Crystal & Symmetry & Case & Method & Remark & Calculated band gap [eV] & experimental value \\
\hline
CuNCO & No. 63 & - & r2SCAN+rVV10 & - & 1.93 & - \\
MgZn$_3$Zr$_4$Rh$_4$ & No. 107 & uniaxial [001] strain of -1.6% & r²SCAN & - & 0.00 & - \\
CaGeO$_3$ & No. 148 & - & PBE0 & - & 6.57 & - \\
Sr$_5$MgO$_6$ & No. 12 & biaxial ε$_∥$ = +2%, (100) plane & RS-DDH & - & 5.76 & - \\
Cu$_2$AlBSe$_4$ & No. 82 & uniaxial [001] strain of -1.5% & GW (G0W0 from r2SCAN) & - & 2.23 & - \\
V$_3$N$_2$ & No. 167 & at the lattice parameters of Nb$_3$N$_2$ & r²SCAN & - & 0.00 & - \\
Cs$_2$PbBrI$_3$ & No. 71 & biaxial ε$_∥$ = -0.8%, (001) plane & GGA-PBEsol & - & 1.72 & - \\
GaAl$_2$P$_3$ & No. 156 & (0001) in-plane biaxial strain of -3.6%, no out-of-plane cell relaxation & TASK & - & 2.01 & - \\
Al$_2$B$_3$N$_5$ & No. 44 & biaxial ε$_∥$ = -2%, (001) plane & B1WC & - & 4.11 & - \\
Ba4AsBiO & I4mm & on the lattice of Ba4SbBiO & HSE06 & - & 1.22 & - \\
Ga$_3$AlP$_3$Sb & No. 160 & at the lattice parameters of Ga$_3$AlAs$_3$Sb & HSE06 & - & 0.45 & - \\
CrB-type YSi & No. 63 & - & HSE06 & - & 0.00 & band gap = 0 eV (metallic, no gap) \\
KInC$_2$O$_6$ & No. 148 & (0001) in-plane biaxial strain of +1.6%, no out-of-plane cell relaxation & GW (G0W0 from HSE06) & - & 6.94 & - \\
BaCdBO$_3$F & No. 174 & - & r2SCAN0 & - & 5.36 & - \\
SiTeS & No. 46 & - & optPBE-vdW & - & 0.99 & - \\
Mg$_4$CoNiO$_6$ & No. 12 & - & HSE06 & - & 4.34 & - \\
Mg$_3$ZnO$_4$ & No. 12 & at 4.5 GPa & HSE06 & - & 5.34 & - \\
BaLiIn3 & I-4m2 & on the lattice of BaZnIn3 & r²SCAN & - & 0.00 & - \\
cubic Cs2KAlCl6 & Fm-3m & same cell size and shape as Cs2KScCl6 & r2SCAN0 & - & 7.00 & - \\
HgBr$_2$ & No. 156 & at the lattice parameters of CdBr$_2$ & HSE06 & - & 2.41 & unstrained HgBr2 (Cmc21): band gap = 3.6 eV (diffuse reflectance) \\
Li$_6$SbO$_5$I & No. 216 & - & DD-r2SCANH & - & 5.26 & - \\
Na$_2$SeI$_4$ & No. 139 & - & AK13 & - & 1.92 & - \\
Ca$_2$CdSeO$_6$ & No. 148 & - & SCAN+rVV10 & - & 1.96 & - \\
zinc-blende ZnSe & - & - & HSE06 & - & 2.44 & band gap = 2.7 eV (bulk) \\
Ga$_4$NP$_2$Bi & No. 25 & - & HISS+SOC & - & 0.00 & - \\
RbNiH & No. 63 & - & GGA-PBEsol & - & 0.00 & - \\
Mg$_2$SnSiAs$_4$ & No. 82 & - & GGA-PBEsol & - & 1.03 & - \\
Bi$_3$AlS$_6$ & No. 160 & - & rVV10 & - & 0.83 & - \\
Mg$_2$C$_3$ & No. 12 & biaxial ε$_∥$ = +1.5%, (100) plane & LDA & - & 1.35 & - \\
TiGe2O6 & P-31m & on the lattice of TiSn2O6 & HSE06 & - & 2.77 & - \\
Ag3HF2 & P-3m1 & on the lattice of Na3HF2 & HSE06 & doubtful & 0.26 & - \\
Ag$_2$GaBTe$_4$ & No. 82 & - & HSE12s & - & 1.77 & - \\